compound, symmetry, method, remark, result, experiment
K2O2, #64, r²SCAN0, -, V/N 18.5 Å³ per atom, volume = 19.10 Å³/atom (diffraction)
orthorhombic PdS2, Pbca, B3LYP, it relaxed far from the starting structure, calculated lowest direct bandgap 2.93 eV, -